Within PBEsol, InGaZnO4 (space group R3m) (-1% uniaxial strain along [0001]) is found to have a lattice constant a of 3.328 Å, a lattice constant c of 25.54 Å, a density of 6.381 g/cm³, a mean distance to the nearest neighbour of 1.981 Å, a shortest distance from Ga to its first shell of neighbours of 1.922 Å and a longest distance from Ga to its first shell of neighbours of 1.963 Å. When InGaZnO4 (R-3m) is measured, the density is 6.1 g/cm³ (single crystal, epitaxial film, X-ray reflectivity). Within PBEsol, AlF₅Fe (space group Immm, no. 71) (ε_[010] = +1.5%, uniaxial) is found to have a lattice constant a of 3.575 Å, a lattice constant b of 6.293 Å, a lattice constant c of 7.481 Å, a density of 3.509 g/cm³, a mean distance to the nearest neighbour of 1.831 Å and a shortest distance from Fe to its first shell of neighbours of 1.931 Å. As measured, AlF5Fe (Immm) has a = 3.557, b = 6.203, c = 7.429 Å (diffraction, on the paper's own axes). Within PBEsol, AlAs₃In₂ (space group Cc, no. 9) (+2% biaxial strain parallel to (010)) is found to have a lattice constant a of 7.423 Å, a lattice constant b of 12.46 Å, a lattice constant c of 7.423 Å, a density of 4.938 g/cm³, a mean distance to the nearest neighbour of 2.535 Å and a shortest distance from As to its first shell of neighbours of 2.472 Å. Within PBEsol, C₂GeSi₂Sn (space group P3m1, no. 156) (ε_[11-20] = +1.6%, uniaxial) is found to have a lattice constant a of 3.483 Å, a lattice constant c of 17.52 Å, a density of 4.848 g/cm³, a mean distance to the nearest neighbour of 2.037 Å, a shortest distance from C to its first shell of neighbours of 1.864 Å and a longest distance from C to its first shell of neighbours of 2.172 Å. Li₂O₆OsTa (space group R3, no. 146) (-1.2% biaxial strain parallel to (0001)) was studied in PBE, where its lattice constant a equals 5.108 Å, its lattice constant c equals 13.86 Å, its density equals 7.651 g/cm³, its mean distance to the nearest neighbour equals 1.965 Å, its shortest distance from Li to its first shell of neighbours equals 1.991 Å and its longest distance from Li to its first shell of neighbours equals 1.993 Å. Within PBEsol, O₆SnSr₂Ti (space group Pmm2, no. 25) (under 2.5 GPa) is found to have a lattice constant a of 3.963 Å, a lattice constant b of 7.886 Å, a lattice constant c of 3.982 Å, a density of 5.840 g/cm³, a mean distance to the nearest neighbour of 2.087 Å and a shortest distance from Sn to its first shell of neighbours of 1.982 Å. TiNbN2 (space group P4/mmm) was studied in PBEsol, where its lattice constant a equals 3.047 Å, its lattice constant c equals 4.293 Å, its density equals 7.035 g/cm³, its mean distance to the nearest neighbour equals 2.146 Å, its shortest distance from Ti to its first shell of neighbours equals 2.146 Å and its longest distance from Ti to its first shell of neighbours equals 2.154 Å. Within PBEsol, MgO₃Zn₂ (space group P3m1, no. 156) (ε_[1-100] = -1%, uniaxial) is found to have a lattice constant a of 3.235 Å, a lattice constant c of 15.54 Å, a density of 4.752 g/cm³, a mean distance to the nearest neighbour of 1.970 Å, a shortest distance from Mg to its first shell of neighbours of 1.959 Å and a longest distance from Mg to its first shell of neighbours of 1.985 Å. Si₂TiZr (space group Pmn2₁, no. 31) was studied in PBE, where its lattice constant a equals 3.727 Å, its lattice constant b equals 6.772 Å, its lattice constant c equals 5.183 Å, its density equals 4.957 g/cm³, its mean distance to the nearest neighbour equals 2.545 Å and its shortest distance from Zr to its first shell of neighbours equals 2.704 Å. Within LDA, Hg2STe (space group R3m) (-0.75% uniaxial strain along [11-20]) is found to have a lattice constant a of 4.333 Å, a lattice constant c of 21.35 Å, a density of 8.097 g/cm³, a mean distance to the nearest neighbour of 2.582 Å, a shortest distance from Hg to its first shell of neighbours of 2.501 Å and a longest distance from Hg to its first shell of neighbours of 2.775 Å. Ba₂O₆SnTi (space group P4/mmm, no. 123) (under 2.5 GPa) was studied in PBEsol, where its lattice constant a equals 4.041 Å, its lattice constant c equals 8.042 Å, its density equals 6.792 g/cm³, its mean distance to the nearest neighbour equals 2.151 Å, its shortest distance from Ti to its first shell of neighbours equals 1.931 Å and its longest distance from Ti to its first shell of neighbours equals 2.021 Å. Within r2SCAN, N₃Ti₂Zr (space group C2/m, no. 12) is found to have a lattice constant a of 13.51 Å, a lattice constant b of 3.090 Å, a lattice constant c of 6.180 Å, a density of 6.061 g/cm³, a mean distance to the nearest neighbour of 2.132 Å and a β of the conventional cell of 103.4 °. CoFe (space group P-6m2, no. 187) (-1.5% biaxial strain parallel to (0001)) was studied in PBE, where its lattice constant a equals 2.462 Å, its lattice constant c equals 4.248 Å, its density equals 8.550 g/cm³, its mean distance to the nearest neighbour equals 2.462 Å, its shortest distance from Fe to its first shell of neighbours equals 2.462 Å and its longest distance from Fe to its first shell of neighbours equals 2.556 Å. Experiment gives unstrained CoFe (phase not stated) a density of 8.3 g/cm³ (Permendur, nominal 50% Co). Within PBEsol, O₃ScY (space group P3m1, no. 156) (under 10 GPa) is found to have a lattice constant a of 3.472 Å, a lattice constant c of 5.470 Å, a density of 5.289 g/cm³, a mean distance to the nearest neighbour of 2.124 Å and a mean distance from the Sc site to its 7 nearest neighbours of 2.216 Å. Experimentally, O3ScY (perovskite, Pnma) at ambient pressure has a density of 4.931 g/cm³ (from unit-cell volume). Within PBEsol, As₂Ga₃Sb (space group I-4m2, no. 119) is found to have a lattice constant a of 4.119 Å, a lattice constant c of 17.39 Å, a density of 5.414 g/cm³ and a mean distance to the nearest neighbour of 2.499 Å. Within PBE, Al₂O₆SrZr (space group R32, no. 155) is found to have a lattice constant a of 5.314 Å, a lattice constant c of 12.94 Å, a density of 5.176 g/cm³ and a mean distance to the nearest neighbour of 1.977 Å. Within PBEsol, Al₃AsP₂ (space group C222, no. 21) is found to have a lattice constant a of 5.540 Å, a lattice constant b of 16.61 Å, a lattice constant c of 5.540 Å, a density of 2.837 g/cm³, a mean distance to the nearest neighbour of 2.387 Å and a shortest distance from Al to its first shell of neighbours of 2.374 Å. Within PBE, Be₂CCaS (space group P3m1, no. 156) (+2.4% biaxial strain parallel to (0001)) is found to have a lattice constant a of 3.514 Å, a lattice constant c of 6.290 Å, a density of 2.522 g/cm³, a mean distance to the nearest neighbour of 2.051 Å, a shortest distance from Ca to its first shell of neighbours of 2.506 Å and a longest distance from Ca to its first shell of neighbours of 2.955 Å. Hg₂MgS₄Zn (space group Pmm2, no. 25) was studied in PBEsol, where its lattice constant a equals 4.013 Å, its lattice constant b equals 4.022 Å, its lattice constant c equals 11.44 Å, its density equals 5.571 g/cm³ and its mean distance to the nearest neighbour equals 2.443 Å. Within PBEsol, epsilon-FeSi (ε_[111] = -0.8%, uniaxial) is found to have a lattice constant a of 4.400 Å, a density of 6.547 g/cm³, a mean distance to the nearest neighbour of 2.258 Å, a shortest distance from Fe to its first shell of neighbours of 2.247 Å, a longest distance from Fe to its first shell of neighbours of 2.709 Å and a mean transverse strain of 0.180 %. As measured, unstrained FeSi (cubic B20, P213) has a = 4.495 Å (X-ray diffraction). As measured, unstrained FeSi (cubic, P213) has a density of 6.09 g/cm³. Within r2SCAN, HfO₆Pb₂Zr (space group P4mm, no. 99) (+1.6% biaxial strain parallel to (110)) is found to have a lattice constant a of 5.851 Å, a lattice constant c of 4.294 Å, a density of 8.814 g/cm³, a mean distance to the nearest neighbour of 2.132 Å, a shortest distance from Hf to its first shell of neighbours of 1.972 Å and a longest distance from Hf to its first shell of neighbours of 2.322 Å. Within r2SCAN, RbAgCl2 (space group P-3m1) is found to have a lattice constant a of 4.169 Å, a lattice constant c of 7.276 Å, a density of 4.006 g/cm³ and a mean distance to the nearest neighbour of 2.926 Å. Within PBE, C₅Ge₂Si₃ (space group P3m1, no. 156) (+3% biaxial strain parallel to (0001)) is found to have a lattice constant a of 3.253 Å, a lattice constant c of 12.86 Å, a density of 4.079 g/cm³, a mean distance to the nearest neighbour of 1.938 Å, a shortest distance from Ge to its first shell of neighbours of 1.993 Å and a longest distance from Ge to its first shell of neighbours of 2.015 Å. Within PBEsol, Al₂O₆ScY (space group P-3m1, no. 164) (+1.6% biaxial strain parallel to (11-20)) is found to have a lattice constant a of 3.358 Å, a lattice constant c of 11.63 Å, a density of 4.213 g/cm³, a mean distance to the nearest neighbour of 1.936 Å, a shortest distance from O to its first shell of neighbours of 1.856 Å and a longest distance from O to its first shell of neighbours of 1.940 Å.